1. RuPdGe2 [Pmn21, #31], +0.75% biaxial strain in the (100) plane: r2SCAN volume per atom 15.4 Å³/atom
2. Pb4SSeTe2 [Pmm2], +1.6% biaxial strain in the (010) plane, other dimensions held: r2SCAN nearest-neighbor distance averaged over all atoms 3.071 Å, shortest bond length from Se to its first coordination sphere 3.025 Å, distance from Se to its farthest first-shell neighbor 3.222 Å
3. InSe, isolated sheet, +2.4% biaxial strain in its plane: SevenNet-0 (machine-learned potential) strain-induced change in total energy 7.361 meV atom⁻¹, average in-plane stress (tensile positive) 1.374 N/m
4. Cs2SiSe4 [C2/m, #12]: PBEsol E_form -0.88 eV per atom
5. MoRu [P-6m2], -0.8% biaxial strain in the (0001) plane: TPSS computed energy gap 0.00 eV; vs observed: unstrained Mo0.5Ru0.5 (alloy): band gap = 0 eV (a metal, no gap)
6. SrCdDySbO6 [F-43m, #216]: PBE ρ 6.642 g/cc, nearest-neighbor distance averaged over all atoms 2.201 Å, lattice parameter along the a axis 8.341 Å, mean bond length between the Cd site and its 12 nearest neighbours 2.950 Å
7. Pt5Ni3Ge2Si6 [Pm, #6], +1.5% uniaxial strain along [100]: r2SCAN mean density of states in a window of roughly ±0.4 eV centred on E_F 0.287 states/eV per atom
8. Hf2ZrSnSe8 [R3m]: SevenNet-l3i5 (machine-learned potential) volume per atom 24.6 Å³/atom
9. AlSbO4 [I-4], at 1.5 GPa: PET-OMat-S (machine-learned potential) volume per atom 18.2 Å³/atom
10. Ag2CdGeO4 [P-3m1, #164]: PBE+D3(BJ) volume per atom 12.9 Å³/atom
11. fluorite-type CoSi2 [Fm-3m], +0.5% biaxial strain in the (001) plane: LDA mean density of states in a window of roughly ±0.2 eV centred on E_F 0.333 states/eV per atom, average v_F 7.631 10⁵ m/s, strain-induced change in total energy 0.493 meV atom⁻¹, average in-plane stress (σ_xx + σ_yy)/2 (tensile > 0) 1.206 GPa
12. NdAu2Sn2 [I4/mmm]: rSCAN E_form -0.56 eV per atom
13. InGaAl2N4 [I-4], +1.2% uniaxial strain along [100]: PET-MAD-S 1.6 (machine-learned potential) volume per atom 11.8 Å³/atom
14. TiO2 [Fd-3m, #227], +1.5% biaxial strain in the (001) plane: GFN1-xTB (tight binding) strain-induced change in total energy 1.672 meV atom⁻¹, average in-plane stress (σ_xx + σ_yy)/2 (tensile > 0) 0.844 GPa
15. rock-salt AlAs [Fm-3m]: RPBE mean density of states in a window of roughly ±0.2 eV centred on E_F 0.426 states/eV per atom, average v_F 7.303 10⁵ m/s
16. SrMgTa2N4 [I-4m2, #119]: LAK mean density of states in a window of roughly ±0.2 eV centred on E_F 0.339 states/eV per atom
17. TaNb4N5 [P-6m2], +2.4% biaxial strain in the (11-20) plane, other dimensions held: PBEsol computed energy gap 0.00 eV
18. InGaAl4As6 [C222, #21], +2.4% biaxial strain in the (001) plane: r2SCAN distance from In to its farthest first-shell neighbor 2.628 Å, out-of-plane strain normal to (001) -2.353 %
19. ordered Ta0.75Nb0.25C [Pm-3m, #221], +0.8% biaxial strain in the (001) plane: PBE (remark: without LO-TO splitting) highest Γ-point phonon frequency 615 cm⁻¹
20. MoSn3S8 [R-3m, #166], +1.2% biaxial strain in the (0001) plane: r2SCAN volume per atom 23.7 Å³/atom
21. HfSSe, isolated sheet, +1% biaxial strain in its plane: HSE06@PBE CBM depth below vacuum 4.62 eV
22. Hf3NbO8 [P-4m2, #115], +2% biaxial strain in the (001) plane: PBE volume per atom 11.6 Å³/atom
23. ordered Ga0.5Al0.5As0.5Sb0.5 [P3m1, #156]: PBEsol (remark: doubtful: the gap is so narrow that the bands may be inverted) hole effective mass (harmonic mean over directions) 0.131 m_0
24. In2NSb [Pmn21]: PBE E_form 0.18 eV per atom
25. n = 2 Ruddlesden–Popper Sr3Ti2O7, +2% biaxial strain in the (001) plane: AM05 electron effective mass m* 0.61 m_0
26. In2O3 [P-3m1, #164]: HSE06@PBE computed smallest direct gap 1.908 eV; vs observed: In2O3 (Ia-3): optical gap = 3.7 eV (roughly, the onset of strong absorption, above a weak onset, at an unstated temperature)
27. Ta3Mo [P4/mmm], -2.25% biaxial strain in the (001) plane, other dimensions held: PBEsol mean density of states in a window of roughly ±0.2 eV centred on E_F 1.034 states/eV per atom
28. NbW [R-3m]: PBEsol mean density of states in a window of roughly ±0.4 eV centred on E_F 0.695 states/eV per atom
29. Au3AsS3 [R3c]: PBE computed smallest direct gap 1.462 eV
30. Ta2Si [I4/mcm, #140], +1% biaxial strain in the (100) plane: PBEsol density of states at the Fermi level 0.518 states/eV per atom
31. monoclinic HfO2 [P21/c], -1.5% biaxial strain in the (100) plane: PBEsol (remark: doubtful) hole effective mass (harmonic mean over directions) 2.529 m_0
32. rock-salt ZrN [Fm-3m]: PBE mean density of states in a window of roughly ±0.2 eV centred on E_F 0.337 states/eV per atom, average v_F 10.10 10⁵ m/s, Hill-averaged shear modulus G_H 147.3 GPa, modulus of elasticity (Hill average) 369.4 GPa, stiffness matrix element C11 529.0 GPa, stiffness matrix element C12 111.1 GPa; vs observed: shear modulus = 160 GPa, Young's modulus = 392 GPa (polycrystal, sound velocity), C11 = 471 GPa (rock salt), C12 = 88 GPa (rock salt)